Formula  Symmetry  Functional  Remark  Bulk modulus divided by modulus of rigidity  Speed of longitudinal sound waves [km/s]  Transverse acoustic velocity [km/s]  Average sound velocity [km/s]  Characteristic Debye temperature Θ [K]  Amorphous limit of the lattice thermal conductivity [W m-1 K-1]  measured
SrNi$_{2}$As$_{2}$  I4/mmm, #139  r2SCAN meta-GGA  metallic, and in good metals electrons carry most of the heat  2.02  4.11  2.25  2.50  283  0.69  Debye temperature = 244 K (ThCr2Si2-type tetragonal, single crystal, calorimetric, specific heat)
K$_{3}$B$_{3}$O$_{4}$(OH)$_{4}$·2H$_{2}$O  Cmc2$_{1}$, #36  r2SCAN meta-GGA  -  2.47  5.11  2.62  2.94  407  1.2  -
Nd$_{2}$NCl$_{3}$  Pbcn, #60  r2SCAN meta-GGA  -  2.31  4.34  2.27  2.54  262  0.59  -
NbOI$_{2}$  C2, #5  r2SCAN+rVV10  -  1.45  3.20  1.92  2.12  210  0.43  -
Sc$_{4}$Rh$_{3}$Cu  P4/mmm, #123  r2SCAN meta-GGA  metallic, and in good metals electrons carry most of the heat  2.26  5.53  2.92  3.26  380  0.97  -
Fe$_{2}$Ni$_{8}$Ir  C2/m, #12  r2SCAN meta-GGA  metallic, and in good metals electrons carry most of the heat  2.20  5.82  3.10  3.46  461  1.3  -
TiFeNiGa  F-43m  r2SCAN meta-GGA  metallic, and in good metals electrons carry most of the heat  1.93  6.07  3.36  3.75  481  1.3  -
C$_{14}$H$_{8}$N$_{2}$O$_{6}$U  P$\bar{1}$, #2  r2SCAN+rVV10  -  2.03  4.02  2.19  2.44  329  0.96  -
YbBr2  Pnnm  r2SCAN+rVV10  -  2.17  2.74  1.47  1.64  154  0.32  -
BiI3  P-31m  r2SCAN+rVV10  -  1.81  1.88  1.06  1.18  100  0.18  -
Hf$_{2}$Ni$_{3}$CuIn$_{2}$  P3m1, #156  r2SCAN meta-GGA  metallic, and in good metals electrons carry most of the heat  2.36  4.65  2.42  2.71  321  0.84  -
Ba$_{2}$RhP  R3m, #160  r2SCAN+rVV10  metallic, and in good metals electrons carry most of the heat  3.84  2.49  1.09  1.24  113  0.25  -
C$_{6}$H$_{12}$MnN$_{8}$O$_{4}$  P$\bar{1}$, #2  r2SCAN+rVV10  -  2.49  4.15  2.12  2.38  334  1.0  -
La$_{2}$Rh$_{4}$AsP$_{3}$  P$\bar{4}$m2, #115  r2SCAN meta-GGA  metallic, and in good metals electrons carry most of the heat  2.53  5.26  2.67  3.00  344  0.88  -
Ca$_{4}$Au$_{3}$Si  Pmm2, #25  r2SCAN meta-GGA  metallic, and in good metals electrons carry most of the heat  2.51  3.48  1.77  1.99  202  0.46  -
double perovskite barium manganese tungstate  -  r2SCAN+U  -  1.98  5.57  3.06  3.42  423  1.1  -
Mg$_{2}$Cu$_{3}$Ga  P6$_{3}$/mmc, #194  r2SCAN meta-GGA  metallic, and in good metals electrons carry most of the heat  1.67  5.53  3.19  3.54  433  1.1  -
La$_{2}$Cu$_{4}$SnGe$_{3}$  P$\bar{4}$m2, #115  r2SCAN meta-GGA  metallic, and in good metals electrons carry most of the heat  2.15  4.52  2.42  2.71  303  0.73  -
cubic antiperovskite Sr$_{3}$PN  -  r2SCAN+rVV10  -  1.25  5.34  3.32  3.66  370  0.77  -
PdAu4Zn  C2/m  r2SCAN meta-GGA  metallic, and in good metals electrons carry most of the heat  7.41  3.35  1.13  1.29  151  0.48  -
Tb6IrI10  No. 2  r2SCAN+rVV10  -  1.51  2.54  1.50  1.67  149  0.28  -
NiIr$_{3}$Ga$_{4}$  I4/mmm, #139  r2SCAN meta-GGA  metallic, and in good metals electrons carry most of the heat  3.10  4.66  2.21  2.49  311  0.89  -
CoPdSb$_{2}$  P$\bar{3}$m1, #164  r2SCAN meta-GGA  metallic, and in good metals electrons carry most of the heat  2.27  4.51  2.38  2.66  299  0.74  -
LiYbF4  I41/a  r2SCAN meta-GGA  -  2.61  4.74  2.38  2.67  352  1.0  -